TaNbV2O10 [P4], +1.6% uniaxial strain along [001]; GGA-PBE; calculated smallest direct gap 1.777 eV
Cu<sub>2</sub>ZnSnO<sub>4</sub> [#164], at 2 GPa; DFT-LDA; change in volume -1.665 %
In<sub>3</sub>Ga<sub>2</sub>P<sub>3</sub>As<sub>2</sub> [#44]; DFT-LDA; lattice constant a 4.046 Å; lattice constant b 4.047 Å; lattice constant c 28.79 Å; density 5.119 g/cm³; mean distance to the nearest neighbour 2.451 Å; shortest distance from As to its first shell of neighbours 2.438 Å
zinc-blende ZnS [F-43m], -3.6% biaxial strain in the (001) plane; DFT-LDA; energy relative to the unstrained cell 16.64 meV/atom; mean in-plane stress, positive in tension -4.097 GPa
GaAlN<sub>2</sub> [#160]; GGA-PBE; volume 11.2 Å³/atom
SnGeO<sub>4</sub> [#113]; MACE-MPA-0+D3(BJ) (machine-learned potential); volume 10.9 Å³/atom
open-framework Si (Si24), +3% biaxial strain in the (100) plane; HSE06@PBE; calculated smallest direct gap 1.297 eV [measured: unstrained Si (Cmcm): smallest direct gap = 1.39 eV (powder, optical absorption edge)]
Ti<sub>4</sub>C<sub>3</sub>N [#166], -2% biaxial strain in the (0001) plane; GFN1-xTB (tight binding); volume 9.4 Å³/atom
ScTaC2 [P63/mmc]; PET-OMat-S (machine-learned potential); bulk modulus 219 GPa
MoRh [#166]; GGA-PBEsol; density of states within about 0.2 eV of the Fermi level 0.892 states/eV per atom; mean Fermi velocity 6.061 10⁵ m/s
In2Ga3AlN6 [P3m1]; GGA-PBEsol; electron effective mass 0.10 m_e
La<sub>2</sub>NiZnS<sub>6</sub> [#148], +1% biaxial strain in the (0001) plane; GGA-PBE; density of states at the Fermi level 0.466 states/eV per atom; energy relative to the unstrained cell 1.455 meV/atom; mean in-plane stress, positive in tension 1.186 GPa
W<sub>2</sub>MoReS<sub>8</sub> [#156], +1.5% shear strain between [1-100] and [0001]; GFN1-xTB (tight binding) (remark: doubtful: it relaxed to a cell whose proportions differ from the given one's by over 8%); density of states within about 0.4 eV of the Fermi level 0.239 states/eV per atom; energy relative to the unstrained cell 0.098 meV/atom; shear stress 0.122 GPa
beta-SiBr<sub>4</sub>, -0.75% uniaxial strain along [001]; r²SCAN+rVV10; hole mass (harmonic mean over directions) 2.604 m_e
Ti2CdN2 [P4mm], at 10 GPa; GGA-PBEsol; volume 14.5 Å³/atom
InAlP<sub>2</sub> [#115], -1.5% biaxial strain in the (001) plane; PBEsol0; calculated smallest direct gap 3.218 eV [measured: Al0.5In0.5P (alloy, F-43m): smallest direct gap = 2.61 eV (film, 6e+17 carriers per cm³, p-type cladding layer in laser structure, photoreflectance)]
WS3 [P6/mmm]; GGA-PBE; density of states within about 0.4 eV of the Fermi level 0.543 states/eV per atom
Zn<sub>2</sub>SSe [#31], +0.8% biaxial strain in the (010) plane; GGA-PBEsol; volume 20.9 Å³/atom
RbInH<sub>4</sub> [#119]; MACE-MPA-0+D3(BJ) (machine-learned potential); volume 18.1 Å³/atom
Ge2Y2Te5 [P-3m1], +1.5% biaxial strain in the (0001) plane; rVV10; lattice constant a 4.430 Å; lattice constant c 17.36 Å; density 5.409 g/cm³; mean distance to the nearest neighbour 3.047 Å; shortest distance from Y to its first shell of neighbours 3.005 Å; longest distance from Y to its first shell of neighbours 3.265 Å
Al3P2As [P3m1], -0.75% uniaxial strain along [1-100]; PET-OMAD-S (machine-learned potential); volume 21.2 Å³/atom
MoCo<sub>9</sub> [#187], +1.6% biaxial strain in the (0001) plane, other dimensions held; GGA-PBEsol; mean distance to the nearest neighbour 2.458 Å; shortest distance from Co to its first shell of neighbours 2.445 Å; longest distance from Co to its first shell of neighbours 2.629 Å
L11 PtPd; GGA-PBEsol; density of states within about 0.2 eV of the Fermi level 1.837 states/eV per atom; mean Fermi velocity 3.490 10⁵ m/s
Ag<sub>3</sub>SBr [#155]; PET-OMAD-S (machine-learned potential); energy relative to the R3 structure 18.17 meV/atom